| crystal | symmetry | system | method | remark | result | expt. |
|---|---|---|---|---|---|---|
| CrFeRh2 | I4/mmm | - | r2SCAN | doubtful: it includes the strain energy of another functional's geometry | ΔH_f 0.04 eV per atom | - |
| In2ScAlN4 | Cm | uniaxial strain ε = +2% along [100] | r2SCAN | - | a-axis length 12.71 Å; lattice parameter b 3.396 Å; unit-cell edge length c 5.920 Å; D_calc 5.290 g/cc; mean nearest-neighbour distance 2.017 Å; d_min(Sc–first shell) 2.056 Å | - |
| Al2SiO5 | Pnnm | uniaxial strain ε = +3% along [001] | MACE-MPA-0+D3(BJ) (machine-learned potential) | - | volume per atom 11.0 Å3/atom | unstrained Al2SiO5 (Pnnm): volume = 10.69 Å³/atom (diffraction) |
| PbAl2TiO6 | P4/mmm | - | revPBE | doubtful | electron effective mass 1.17 mₑ | - |
| MgLi2SiS4 | Pmn21 | - | PET-OMat-S (machine-learned potential) | - | lowest zone-centre optic mode frequency (negative when imaginary) 81.76 1/cm | - |
| LaLuF6 | P2/m | - | PBE0 | - | calculated band gap 9.92 eV | - |
| InGaTe2 | I222 | - | PBEsol | - | a-axis length 6.829 Å; lattice parameter b 8.106 Å; unit-cell edge length c 8.150 Å; D_calc 6.474 g/cc; mean nearest-neighbour distance 2.861 Å | - |
| Co2Pd3Ni3Ge8 | Pm | under biaxial strain of +1.6% in the (100) plane | PBE | - | density of electronic states g(E) within roughly 0.4 eV on either side of the Fermi level 0.392 states/eV per atom; strain energy E_s 3.638 meV/atom; average in-plane stress (σ_xx + σ_yy)/2 (tensile > 0) 2.212 GPa | - |
| TiO2 | P42/mnm | cell parameters taken from SnO2 | PBEsol | - | lowest zone-centre optic mode frequency (negative when imaginary) -322.7 1/cm | - |
| K4SrSe2I2 | P4/mmm | - | PET-OMat-S (machine-learned potential) | without LO-TO splitting | top zone-centre optical mode 200 1/cm | - |
| HfMoN2 | P-3m1 | - | PBEsol | - | average band velocity magnitude at E_F 3.828 10⁵ m/s | - |
| 1T-SnSe2 | P-3m1 | - | PBE+D3(BJ) | - | a-axis length 3.841 Å; unit-cell edge length c 6.002 Å; D_calc 5.989 g/cc; mean nearest-neighbour distance 2.732 Å | a = 3.811, c = 6.137 Å (powder X-ray diffraction), density = 6.01 g/cm³ (trigonal) |
| InGa5N6 | Cm | under biaxial strain of +1.5% in the (001) plane | LDA | - | calculated minimum direct band gap 1.199 eV | - |
| CuAu-type NiPt | - | (001)-layered antiferromagnetic order | PBEsol | - | max. atomic spin moment m_s 0.000 Bohr magnetons; total energy relative to the FM-initialised calculation 21.62 meV per Ni atom | Ni0.5Pt0.5 (alloy, Fm-3m): ordered moment = 0.28 μB (for Ni, magnetic diffuse neutron scattering) |
| NbC | P-6m2 | - | PET-OMat-S (machine-learned potential) | - | volume per atom 11.8 Å3/atom | NbC (Fm-3m): volume = 11.16 Å³/atom (diffraction) |
| ReFe2Si | Fm-3m | - | WC | - | density of electronic states g(E) within roughly 0.2 eV on either side of the Fermi level 0.741 states/eV per atom; average band velocity magnitude at E_F 2.919 10⁵ m/s; spin polarisation of the electronic states near the Fermi level 64.47 %; max. atomic spin moment m_s 1.199 Bohr magnetons | - |
| Ta4MoS8 | P-3m1 | uniaxial strain ε = +0.75% along [0001] | PBE+D3(BJ) | - | a-axis length 3.279 Å; unit-cell edge length c 24.19 Å; D_calc 7.938 g/cc; mean nearest-neighbour distance 2.463 Å; d_min(Ta–first shell) 2.458 Å; longest Ta–neighbour distance in the first coordination sphere 2.476 Å | - |
| Ru3Ir2Co | C2/m | - | PET-OMat-S (machine-learned potential) | - | volume per atom 13.5 Å3/atom | - |
| BiSeBr | Pnma | uniaxial strain ε = -0.8% along [100] | PBE+D3(BJ) | - | a-axis length 8.154 Å; lattice parameter b 4.108 Å; unit-cell edge length c 10.46 Å; D_calc 6.976 g/cc; mean nearest-neighbour distance 2.865 Å; d_min(Br–first shell) 3.076 Å | BiSeBr (Pnma): a = 8.214, b = 4.108, c = 10.477 Å (powder XRD, on the paper's own axes); unstrained BiSeBr (Pnma): density = 6.94 g/cm³ (298 K, X-ray) |
| HfSi4C5 | I-4 | - | PBEsol | - | volume per atom 11.3 Å3/atom | - |
| SrSi | Cmcm | - | PBEsol | - | density of electronic states g(E) within roughly 0.2 eV on either side of the Fermi level 0.390 states/eV per atom; average band velocity magnitude at E_F 3.791 10⁵ m/s; free-carrier plasma energy averaged over all directions 2.553 eV; ρ_0λ averaged over transport directions 34.11 10⁻¹⁶ Ω m² | - |
| Sc2GaBiO6 | Cm | - | PBEsol | - | volume per atom 11.8 Å3/atom | - |
| PbFe2TiO6 | R3 | - | PBE | - | volume per atom 11.7 Å3/atom | - |
| Pb3ZrTi2O9 | Pmm2 | under biaxial strain of +1% in the (100) plane | PBEsol | - | volume per atom 13.5 Å3/atom | - |